Crystal & Symmetry & System & Functional & Remark & Result & measured \\
\hline
monoclinic HgMnS2 & #8 & under biaxial strain of -2.4% in the (001) plane & PBE & - & largest spin moment on one atom 4.109 μB; energy relative to the unstrained cell 7.052 meV/atom; mean in-plane stress, positive in tension -1.883 GPa & - \\
monoclinic Sn2SH2 & #12 & - & LDA & - & volume 17 Å³ per atom & - \\
trigonal ordered Si0.5Ge0.5 & #164 & - & PBEsol & - & elastic constant C44 43.33 GPa & - \\
tetragonal lanthanum orthotantalate & #115 & lattice parameters set to LuTaO4 values & PBEsol & - & lowest optical phonon at the zone centre (negative if imaginary) -117.8 cm⁻¹ & - \\
cubic zirconium oxide & - & at 12 GPa & r2SCAN & - & computed smallest direct gap 4.521 eV & ZrO2 (monoclinic, P21/c) at ambient pressure: smallest direct gap 5.3 eV (electron energy loss spectroscopy) \\
tetragonal ordered Ag2Sb0.5As0.5 & #99 & - & PBE & - & computed band gap 0.0 eV & - \\
hexagonal Pt6PbSi2 & #174 & - & SCAN & doubtful: it includes the strain energy of another functional's geometry & formation energy -0.4 eV per atom & - \\
Tl2As2SnS6 & P-3 & - & PET-MAD-S 1.6 (machine-learned potential) & - & elastic constant C44 9.57 GPa; Poisson's ratio (Hill average) 0.290; longitudinal speed of sound in a polycrystal 3.136 km/s; transverse speed of sound in a polycrystal 1.705 km/s; elastic Debye temperature 191.0 K & - \\
tetragonal ordered Ba0.5Sr0.5HfO3 & #123 & at 12 GPa & GW (G0W0 from PBE) & - & computed band gap 5.3 eV & - \\
cubic PbScO3 & #221 & - & MACE-MPA-0 (machine-learned potential) & - & volume 14 Å³ per atom & - \\
tetragonal PbCaHf2O6 & #121 & - & r2SCAN & - & volume 13 Å³ per atom & - \\
cubic GeOSe & #198 & lattice parameters set to ZrOSe values & HSE06 & - & computed band gap 0.0 eV & - \\